Simulation summary

HSE06 predicts that rocksalt OZn has a calculated energy band gap of 2.80 eV. Measurements on OZn (P63mc) find a band gap of 3.37 eV (powder, 10 K, photoluminescence).
HSE06 predicts that La8InAl7O24 (Pm-3m) has a calculated energy band gap of 4.70 eV.
r2SCAN gives NiAs-type AsTi a bulk modulus K of 125 GPa.
r2SCAN gives Al<sub>3</sub>Ga<sub>12</sub>InN<sub>16</sub> (I-43m) a density of 5.71 g cm⁻³, an energy above the convex hull of competing phases of 24 meV per atom and an E<sub>coh</sub> of 4.65 eV atom⁻¹.
r2SCAN+rVV10 predicts that AlC<sub>2</sub>Zr<sub>3</sub> MAX phase has an equilibrium crystal shape (ECS) elongation of 1.03, a flatness of the Wulff construction of 1, a largest {hkl} Wulff area fraction of 46 %, a ⟨γ⟩_Wulff of 2.249 J m-2, an E<sub>form</sub> (5 nm NP) of -0.584 eV atom⁻¹ and a sphericity (Wulff construction) of 0.94.
r2SCAN+rVV10 predicts that Ni<sub>5</sub>Se<sub>8</sub> (F-43m) has a bulk modulus K of 76 GPa.
r2SCAN gives Au<sub>2</sub>SrZn<sub>4</sub> (P4<sub>2</sub>/mnm) a minimum site-exchange energy of two unlike atoms of 0.47 eV.
r2SCAN+rVV10 gives Ba<sub>3</sub>O<sub>7</sub>Sr<sub>4</sub> (Immm) a shear modulus μ of 47 GPa and a Young's modulus of 120 GPa.
r2SCANh gives CdMg<sub>24</sub>S<sub>32</sub>Zn<sub>7</sub> (P-43m) a heat of formation of -1.50 eV atom⁻¹.
r2SCAN gives InZn<sub>2</sub>Zr<sub>2</sub>(0 4 1) (Cmmm) a specific surface energy of 1.55 J m-2.
r2SCAN predicts that AsO<sub>2</sub>Rb (Pbcm) has a density of 4.01 g cm⁻³, an energy above the convex hull of competing phases of -38 meV per atom and an E<sub>coh</sub> of 3.94 eV atom⁻¹.
r2SCAN gives Dy<sub>2</sub>MgO<sub>6</sub>Zr (P2<sub>1</sub>/c) a heat of formation of -3.65 eV atom⁻¹.
HSE06 with spin-orbit coupling where it matters, averaged at 300 K, over all directions gives antifluorite Mg<sub>2</sub>Si a direction-averaged hole mass from HSE06 of 0.41 m₀. When Mg2Si (Fm-3m) is measured, the hole mass is 0.9 m_e (CaF2 type, single value for the two degenerate upper valence bands).
r2SCAN+U predicts that the neutral V<sub>W</sub> defect in wolframite-type MnO<sub>4</sub>W (tungsten-rich environment) has a defect formation energy of 11.43 eV.
r2SCAN+rVV10 gives AuGeSc(10-13) (P6<sub>3</sub>mc) a specific surface energy of 1.53 J m-2.
PBE0 gives MgSc2O4 (Fd-3m) a calculated energy band gap of 6.50 eV.
r2SCAN gives alpha-O<sub>5</sub>V<sub>2</sub> (Pmmn) a bulk modulus K of 65 GPa. In the lab, it shows a bulk modulus of 50 GPa.
r2SCAN gives Cd<sub>2</sub>O<sub>4</sub>Si (Pnma) a shear modulus μ of 43 GPa and a Young's modulus of 115 GPa.
r2SCAN+U+rVV10 predicts that MgNi<sub>2</sub>O<sub>4</sub>(0 0 1) (I4<sub>1</sub>/amd) has a specific surface energy of 1.06 J m-2.
r2SCAN predicts that AlRu<sub>5</sub>Sc<sub>2</sub>Si<sub>2</sub>(0 0 1) (P4/mbm) (slab: large) has a H<sub>2</sub>O adsorption energy (r2SCAN) of -1.00 eV, a NH<sub>3</sub> adsorption energy (r2SCAN) of -1.55 eV and an adsorption energy of H<sub>2</sub>O relative to that of NH<sub>3</sub> at the r²SCAN level of 0.541 eV.
r2SCAN gives Zr5CuSb3 (P63/mcm) a density of 7.85 g cm⁻³, an energy above the convex hull of competing phases of -60 meV per atom, an E<sub>coh</sub> of 5.20 eV atom⁻¹ and a DOS at E<sub>F</sub> of 0.48 per eV per atom.
r2SCAN+rVV10 predicts that arsenolite (As<sub>4</sub>O<sub>6</sub>) (Fd-3m) has a volume of 16.3 Å³/atom. Measurements on it find a volume of 16.97 Å³/atom (295 K, diffraction).
r2SCAN predicts that PdPt4 (Immm) (remark: the magnetic order is undecided) has a net spin moment of 0.28 μB/atom.
HSE06 predicts that tetragonal S<sub>2</sub>Si (I-42d) has a calculated energy band gap of 4.28 eV.
HSE06 predicts that C<sub>2</sub>HfN<sub>4</sub> (Pbcn) has a calculated lowest direct bandgap of 3.79 eV, a calculated fundamental gap including spin–orbit effects of 3.79 eV, a density of 3.72 g cm⁻³ and an energy above the convex hull of competing phases of 42 meV per atom.
r2SCAN+rVV10 predicts that wolframite-type MnMoO<sub>4</sub> has a volume of 11.0 Å³/atom. Measurements on MnMoO4 (C2/m) find a volume of 14.23 Å³/atom (diffraction).
r2SCAN+rVV10 predicts that GeScTe<sub>3</sub> (P-31m) has a net spin moment of 0.00 μB/atom.
r2SCAN+rVV10 predicts that PdTi<sub>5</sub> (Cmmm) has a maximum magnetic moment on an individual atom of 0.59 μB, a J<sub>s</sub> of 0.00 T, an unsigned degree of spin polarisation at E<sub>F</sub> of 0.00 % and a lowest energy among non-FM spin configurations, referenced to FM of -22 meV per magnetic atom.
r2SCAN gives the neutral V<sub>Ni</sub> defect in NiO<sub>4</sub>Se (Cmcm) (nickel-rich environment) a defect formation energy of 5.13 eV.
r2SCAN+rVV10 predicts that Cs2Hg2NiBr8 (C2/m) has a net spin moment of 0.00 μB/atom.
PBEsol predicts that IrZr<sub>2</sub> (I4/mcm) has a net spin moment of 0.00 μB/atom.
r2SCAN gives Fe<sub>5</sub>Ir<sub>3</sub>(0 0 1) (Cmmm) an adsorption energy E<sub>ads</sub> of O at the r2SCAN level of -0.83 eV, an adsorption energy E<sub>ads</sub> of N at the r2SCAN level of -0.68 eV and a r2SCAN adsorption energy of N relative to that of O of 0.151 eV.